| Formula | Symmetry | Functional | Result | lab value |
|---|---|---|---|---|
| tetragonal In2O3 | P-4m2, no. 115 | SevenNet-l3i5 (machine-learned potential) | cell volume per atom 14.7 Å^3/atom | In2O3 (R-3c): volume 12.61 Å³/atom (diffraction) |
| trigonal PtS2 | P-3m1, no. 164 | PBE+D3(BJ) | lattice parameter a 3.580 angstrom; unit cell dimension c 4.664 angstrom; volumetric mass density 8.317 g/cm^3; average nearest-neighbor distance 2.392 angstrom; smallest separation between any platinum atom and another atom 2.392 angstrom | a = 3.54, c = 5.02 Å (CdI2 type (C6)), density 7.66 g/cm³ (298 K) |